Task: estimate the GGA-PBEsol result for a Ta substitutional on Ti (TaTi) in ordered Zr0.5Ti0.5Si [Pmn21, orthorhombic] (x_Ta = 12.5%).
Answer: electronic density of states near the Fermi level (within about 0.4 eV) 0.364 states/eV per atom

Q: What does PBE+D3(BJ) give for PbSn2MgO4 [I4mm, tetragonal] (remark: doubtful: the cell and its end members may not have kept one structure)?
A: The ΔH_mix relative to Sn3PbO4 (I4mm) and Mg3PbO4 (I4mm) is 7.116 meV per atom.

Task: estimate the GGA-PBE result for the (010) surface of SiO2 [Pna21] (10.7 Å film).
Answer: mean NN distance 1.601 Å, z_max − z_min of the slab's atomic positions 9.742 Å and shortest interatomic distance 1.523 Å

As measured, the (100) surface of Ga2O3 (C2/m) has an electron affinity of 4 eV (single crystal, (100) face, photoemission spectroscopy).
Q: What does DFT-LDA give for a (100) slab of beta-gallium sesquioxide [C2/m, monoclinic] (11.9 Å thick)?
A: The EA is 5.21 eV.

Q: What does r²SCAN give for a (010) slab of LaTaO4 (lanthanum orthotantalate) [C2/c, monoclinic] (11.4 Å thick)?
A: The EA is 2.63 eV.

Task: estimate the GFN1-xTB (tight binding) result for a Cl substitutional on Se (ClSe) (next to 3 W) in WNbSe4 [P-6m2, hexagonal] (1/16 substitution).
Answer: electronic density of states near the Fermi level (within about 0.4 eV) 0.497 states/eV per atom

Task: estimate the DFT-LDA result for CdPb2Hg3S3Se3 [P31m].
Answer: formation energy per atom -0.31 eV atom⁻¹

Experiment gives undoped BN (hexagonal, P63/mmc) a band gap of 5.95 eV (single crystal, direct).
Task: estimate the r2SCAN+rVV10 result for a neutral N self-interstitial (N(i)) in w-boron nitride [P63mc, hexagonal] (36-site supercell).
Answer: computed largest spacing between adjacent energy levels near the Fermi level 3.131 eV and computed ε(lowest unoccupied) − ε(highest occupied) 0.171 eV

Task: estimate the HSE result for a two-dimensional crystal of ordered Sn0.25Ge0.75O (remark: doubtful).
Answer: EA 2.71 eV

Task: estimate the GGA-PBE result for a Sc substitutional on Nb (ScNb) in ordered Nb0.25Ta0.75O2 [P4/mmm, tetragonal] (1/4 substitution) (remark: doubtful).
Answer: electronic density of states near the Fermi level (within about 0.4 eV) 0.805 states/eV per atom

Q: What does r²SCAN give for SnZrHf2O8 [P1, triclinic] (remark: doubtful)?
A: The m_h* (harmonic average over directions) is 2.634 m0.

Q: What does GGA-PBEsol give for FeB-type YPt [Pnma]?
A: The a is 6.939 Å, the unit-cell parameter b is 4.476 Å, the c-axis length is 5.500 Å, the density ρ is 11.04 g cm⁻³, the mean NN distance is 2.851 Å and the shortest interatomic distance is 2.851 Å.

Task: estimate the revPBE result for a two-dimensional crystal of ordered Sn0.5Ge0.5S1.25Se0.75 (remark: doubtful: it includes the strain energy of another functional's geometry).
Answer: mixing energy relative to isostructural Sn4S5Se3 and Ge4S5Se3 sheets 18.57 meV per atom

Q: What does PW91 give for a (0001) slab of α-quartz germanium(IV) oxide (9.6 Å thick)?
A: The E_surf is 0.69 J/m².

Task: estimate the r²SCAN result for a Sn substitutional on Ga (SnGa) in ordered Al0.25Ga0.75P [P-43m, cubic] (1/12 substitution).
Answer: substitution energy E_sub 2.16 eV

As measured, CdCr2Se4 (Fd-3m) has a saturation moment per atom of 0.771 μB (spinel, 4 K).
Task: estimate the GGA-PBEsol result for cadmium selenochromite spinel.
Answer: net magnetization 0.86 μ_B/atom

Q: What does GGA-PBE give for VTaMoNbO8 [Cmm2]?
A: The average bond length from Mo to its 6 closest atoms is 2.053 Å.

Task: estimate the DFT-LDA result for a two-dimensional crystal of HfSSe [P-3m1, trigonal] (3-layer slab) (remark: doubtful).
Answer: EA 5.36 eV

Task: estimate the GFN1-xTB (tight binding) result for GaIn4NAs4 [Imm2, orthorhombic].
Answer: volume 24.0 A^3/atom

Task: estimate the rVV10 result for a two-dimensional crystal of SnNbSeS3 [Pm, monoclinic] (2-layer slab).
Answer: workfunction 5.63 eV

Q: What does GGA-PBE give for a neutral missing Co atom (VCo) (13-fold site) in NiPtCo2Fe2 [P4mm, tetragonal] (24-site supercell)?
A: The electronic density of states near the Fermi level (within about 0.4 eV) is 0.877 states/eV per atom, the spin polarisation near the Fermi level is -52.41 %, the cell spin magnetic moment is 38.48 Bohr magnetons and the largest on-site spin moment is 2.837 Bohr magnetons.

Q: What does HSE06@PBE give for ordered ZnGa1.5Al0.5O4 [R-3m, rhombohedral]?
A: The computed largest spacing between adjacent energy levels near the Fermi level is 4.632 eV and the computed ε(lowest unoccupied) − ε(highest occupied) is 4.632 eV.

Task: estimate the r²SCAN result for a (100) slab of VNbO5 [Pmn21, orthorhombic] (9.3 Å thick).
Answer: EA 5.12 eV

Q: What does DFT-LDA give for Ga3PBi2 [Imm2]?
A: The electronic density of states near the Fermi level (within about 0.2 eV) is 0.071 states/eV per atom.

Task: estimate the r2SCAN+D3(BJ) result for a two-dimensional crystal of SnCuO2 [P4mm, tetragonal] (number of layers: 1) (remark: doubtful).
Answer: electronic density of states near the Fermi level (within about 0.2 eV) 0.230 states/eV per atom

Task: estimate the r²SCAN result for a neutral Ge vacancy in Si7Ge [Cm] (32-atom cell) (remark: doubtful: the cell, or its vacuum, may be too small for this result).
Answer: average outward displacement of the defect's nearest neighbors 0.167 Å and maximum host-atom displacement 0.806 Å

In experiments on Mg0.5Zn0.5O (alloy, P63mc), the band gap is 4.5 eV (film).
Task: estimate the B3LYP+D4 result for a neutral missing O atom (VO) (next to 1 Mg and 3 Zn) in ordered Mg0.5Zn0.5O [P3m1, trigonal] (36-site supercell).
Answer: computed largest spacing between adjacent energy levels near the Fermi level 3.578 eV and computed ε(lowest unoccupied) − ε(highest occupied) 3.578 eV

Q: What does GGA-PBE give for the (110) surface of VTaC2 [P4/mmm] (8.7 Å film)?
A: The computed energy gap is 0.00 eV.

Q: What does MACE-MPA-0 (machine-learned potential) give for a (100) slab of orthorhombic yttrium orthochromite (5.6 Å thick) (remark: not the ground state)?
A: The E_surf is 1.39 J/m².

Q: What does HSE06@PBE give for a (11-20) slab of NbBiLi2O6 [R-3, rhombohedral] (10.3 Å thick)?
A: The computed energy gap is 2.53 eV.

Task: estimate the EAM (force field) result for a (100) slab of D023 zirconium trialuminide (4.0 Å thick).
Answer: E_surf 1.09 J/m²

Task: estimate the GGA-PBE result for Al2CuCo [Pmn21, orthorhombic].
Answer: electronic density of states near the Fermi level (within about 0.2 eV) 0.464 states/eV per atom